| formula | symmetry | system | theory | remark | ω_max(Γ) [cm-1] | observed |
|---|---|---|---|---|---|---|
| SiC | P3m1 | under biaxial strain of +3% in the (11-20) plane | Tersoff (force field) | without LO-TO splitting | 968 | unstrained SiC (3-layer polytype, F-43m): highest zone-centre phonon = 795 cm⁻¹ (Raman) |
| LiSnAs | R-3m | -1% biaxial strain in the (10-10) plane | SOGGA | without LO-TO splitting | 347 | - |
| ordered Cd0.375Zn0.625S0.75Se0.25 | P3m1 | - | GGA-PBEsol | without LO-TO splitting | 335 | - |
| TlAg2NaCl6 | R3 | - | HSE | without LO-TO splitting | 251 | - |
| SrEuCu2As2 | P-3m1 | on the lattice of SrCaCu2As2 | r²SCAN | without LO-TO splitting | 217 | - |
| NbNS | Immm | - | r²SCAN | without LO-TO splitting | 950 | - |
| GaPt2Ca2 | Immm | in the unit cell of Ca2Pt2Sn | GGA-PBEsol | without LO-TO splitting | 200 | - |
| InZnF6 | R-3 | applied [0001]–[1-100] shear of +5.4% | HSE | without LO-TO splitting | 558 | - |
| AuPd5Ta4 | Cmmm | - | HSE | without LO-TO splitting | 202 | - |
| SrCs2F4 | I4/mmm | +1% biaxial strain in (001), no Poisson relaxation | PET-OMAD-S+D3(BJ) (machine-learned potential) | without LO-TO splitting | 363 | - |
| NbAg3O4 | Imm2 | - | GGA-PBEsol | without LO-TO splitting | 844 | - |
| wurtzite CdS | P63mc | under uniaxial strain of -2.25% in the [1-100] direction | GGA-PBEsol | without LO-TO splitting | 300 | CdS (F-43m): highest zone-centre phonon = 246 cm⁻¹ (film, 4.1 nm, 100 K, in situ resonant Raman) |
| Al5Ag | P2/m | - | GGA-PBEsol | without LO-TO splitting | 322 | - |
| CuNiTiMg | F-43m | - | MACE-MPA-0 (machine-learned potential) | without LO-TO splitting | 295 | - |
| CoVGe | P63/mmc | under biaxial strain of -0.8% in the (0001) plane | r²SCAN | without LO-TO splitting | 311 | - |
| AuPdCa2 | Fm-3m | under biaxial strain of +0.5% in the (110) plane | r²SCAN | without LO-TO splitting | 213 | - |
| ordered Ga0.6In0.4Bi | I-4m2 | under biaxial strain of +1.6% in the (100) plane | PET-OMat-S (machine-learned potential) | without LO-TO splitting | 166 | - |
| InAgTe2O8 | C2/m | +3% biaxial strain in (001), no Poisson relaxation | GGA-PBEsol | without LO-TO splitting | 778 | - |
| NbVW | I4mm | on the lattice of VCrW | GGA-PBEsol | without LO-TO splitting | 334 | - |
| AgZn5Si | P4/mmm | - | HISS | without LO-TO splitting | 283 | - |
| Ti4AgAl5 | P4/mmm | - | GGA-PBEsol | without LO-TO splitting | 310 | - |
| HfLiNO | P-6m2 | - | PET-MAD-S 1.6 (machine-learned potential) | without LO-TO splitting | 629 | - |
| La2Mn2O3Te2 | I4/mmm | -0.8% biaxial strain in the (100) plane | r²SCAN | without LO-TO splitting | 436 | - |
| ordered Ga0.5Al0.5BSb2 | Amm2 | - | HSE | without LO-TO splitting | 544 | - |